{"formula": "ScGeSbTe4", "sg": "I-4m2", "xc": "PET-OMAD-S (machine-learned potential)", "lowest zone-centre optic mode frequency (negative when imaginary) [cm⁻¹]": -61.42}
{"formula": "Nb₂LiKO₆", "sg": "R32", "xc": "SevenNet-l3i5 (machine-learned potential)", "E_f [eV atom⁻¹]": -2.38}
{"formula": "Li₃SbNi₂O₆", "sg": "C2/m", "xc": "PBE+U", "computed gap between occupied and unoccupied bands at the sampled k-points (may overestimate the band gap, reported as 0 below 0.1 eV) [eV]": 2.83}
{"formula": "In₇P₅As₂", "sg": "Imm2", "case": "Imm2 atomic arrangement with 48% mixed pairs", "xc": "PBEsol", "configurational energy relative to the ordered Imm2 structure containing 29% unlike pairs [meV atom⁻¹]": -0.378}
{"formula": "Pt₂FeCr", "sg": "Pmmm", "xc": "r2SCAN", "DOS near E_F (about ±0.4 eV) [states/eV per atom]": 0.690, "largest atomic spin magnetic moment [μ_B]": 3.269}
{"formula": "W₄ZrC₅", "sg": "P-6m2", "xc": "PBEsol", "DOS near E_F (about ±0.2 eV) [states/eV per atom]": 0.346}
{"formula": "ZnPbS₂", "sg": "P3m1", "xc": "HSE06@PBE", "computed band gap E_g [eV]": 1.41}
{"formula": "hexagonal sodium antimonide", "sg": "P6₃/mmc", "case": "under biaxial strain of +0.8% in the (0001) plane", "xc": "PET-OMAD-S (machine-learned potential)", "volume [Å^3/atom]": 29.3, "measured": "unstrained Na3Sb (P63/mmc): volume = 29.48 Å³/atom (diffraction)"}
{"formula": "AlGa₂ScN₄", "sg": "P-42m", "xc": "PBEsol", "computed min. direct gap [eV]": 2.897}
{"formula": "In₃NiPd", "sg": "P3m1", "case": "+0.75% uniaxial strain parallel to [11-20]", "xc": "PBEsol", "a [Å]": 4.436, "cell parameter along the c axis [Å]": 5.419, "mass per unit volume [g/cc]": 9.113, "mean nearest-neighbour (NN) spacing [Å]": 2.676, "smallest first-neighbour distance of nickel [Å]": 2.639, "first-shell Ni bond distance (max.) [Å]": 3.022}
{"formula": "BAlN₂", "sg": "P-4m2", "case": "under biaxial strain of -0.5% in the (001) plane", "xc": "LDA", "computed band gap E_g [eV]": 3.02}
{"formula": "W₂SSe₃", "sg": "P-6m2", "xc": "GFN1-xTB (tight binding)", "computed band gap E_g [eV]": 0.74}